Pb4CdSe2Te3 (Cm) by PBEsol -> volume 30.0 Å³ per atom
K2CuCoH6 (P-3m1) by r2SCAN -> volume 12.5 Å³ per atom
NaAcPb2Se4 (I-4m2) by SevenNet-l3i5 (machine-learned potential) -> volume 30.1 Å³ per atom
MgEr2 (I4/mmm) by r2SCAN (remark: doubtful) -> volume 28.7 Å³ per atom
FeCuSb2Te2 (Pmc2_1) by PET-OMat-S (machine-learned potential) (remark: not the ground state) -> volume 29.6 Å³ per atom
NbW2Ge2Si4 (I4mm) by MACE-MPA-0 (machine-learned potential) -> volume 14.4 Å³ per atom
half-Heusler lithium zinc arsenide by r2SCAN -> volume 17.2 Å³ per atom
ordered Sn0.2Ge0.8S0.4Te0.6 (R3m) by PBEsol -> volume 24.3 Å³ per atom
Sc2SiSe (Cmcm) by SevenNet-0 (machine-learned potential) -> volume 19.6 Å³ per atom
rhombohedral antimony by AM05 -> volume 30.1 Å³ per atom [experimental value: volume = 29.96 Å³/atom (4 K, diffraction)]
PdAgSn4 (P4/mmm) by PBEsol -> volume 23.5 Å³ per atom
Cd2SnSe3S (Cm) by PET-MAD-S 1.6 (machine-learned potential) -> volume 29.1 Å³ per atom
AuGaTe2 (I-42d) by HSE06 -> volume 29.9 Å³ per atom
Hf2ZrNbN4 (P-6m2) by PBEsol -> volume 11.2 Å³ per atom
MoSi3C4 (Fmm2) by r2SCAN -> volume 11.3 Å³ per atom
MnPd3Pt2 (C2) by r2SCAN+rVV10 (remark: not the ground state) -> volume 14.8 Å³ per atom